Computed values

Q: What does DFT (LDA) give for trigonal NaLi2LaP2 (space group P-3m1) (remark: without LO-TO splitting)?
A: The highest phonon wavenumber at q = 0 (without LO–TO splitting) is 411 cm⁻¹.

Task: estimate the DFT-r2SCAN result for rhombohedral Sn5S2Se2Te (space group R3m) (cell parameters taken from Pb5S2Se2Te) (remark: without LO-TO splitting).
Answer: highest phonon wavenumber at q = 0 (without LO–TO splitting) 206 cm⁻¹

Q: What does DFT-r2SCAN give for orthorhombic ordered Ga0.75Al0.25P (space group Pmm2) (remark: without LO-TO splitting)?
A: The highest phonon wavenumber at q = 0 (without LO–TO splitting) is 448 cm⁻¹.

Q: What does SG4 give for YScAu4 (space group C2/m) (remark: without LO-TO splitting)?
A: The highest phonon wavenumber at q = 0 (without LO–TO splitting) is 241 cm⁻¹.

Q: What does DFT-PBEsol give for orthorhombic Lu2MnCo2 (space group Immm) (remark: without LO-TO splitting)?
A: The highest phonon wavenumber at q = 0 (without LO–TO splitting) is 241 cm⁻¹.

Task: estimate the GFN1-xTB (tight binding) result for tetragonal ordered In0.4Ga0.6N (space group I-4m2) (remark: without LO-TO splitting).
Answer: highest phonon wavenumber at q = 0 (without LO–TO splitting) 482 cm⁻¹

Q: What does HSE12s+SOC give for Ba2TlSbO6 (space group I4/m) (at 8 GPa) (remark: without LO-TO splitting)?
A: The highest phonon wavenumber at q = 0 (without LO–TO splitting) is 819 cm⁻¹.

Task: estimate the DFT-HSE06 result for tetragonal NaCuC2 (space group P4/mmm) (remark: without LO-TO splitting).
Answer: highest phonon wavenumber at q = 0 (without LO–TO splitting) 2047 cm⁻¹

Q: What does DFT-r2SCAN give for orthorhombic Ga4AlAs2P3 (space group Imm2) (remark: without LO-TO splitting)?
A: The highest phonon wavenumber at q = 0 (without LO–TO splitting) is 429 cm⁻¹.

Q: What does PET-OMAD-S (machine-learned potential) give for antifluorite Mg2Si (-1.2% [001] uniaxial strain) (remark: without LO-TO splitting)?
A: The highest phonon wavenumber at q = 0 (without LO–TO splitting) is 283 cm⁻¹.
As measured, unstrained Mg2Si (Fm-3m) has a highest zone-centre phonon of 266.9 cm⁻¹ (300 K, infrared-active TO mode).

Q: What does DFT-r2SCAN give for monoclinic La6BiPSe4 (space group C2/m) (remark: without LO-TO splitting)?
A: The highest phonon wavenumber at q = 0 (without LO–TO splitting) is 234 cm⁻¹.

Q: What does rVV10 give for rhombohedral Sn3SeS5 (space group R3) (-1.5% [11-20] uniaxial strain) (remark: without LO-TO splitting)?
A: The highest phonon wavenumber at q = 0 (without LO–TO splitting) is 308 cm⁻¹.